Computed values

1. m-zirconium oxide: GGA-PBE theoretical bandgap 3.66 eV; vs experiment: band gap = 5.5 eV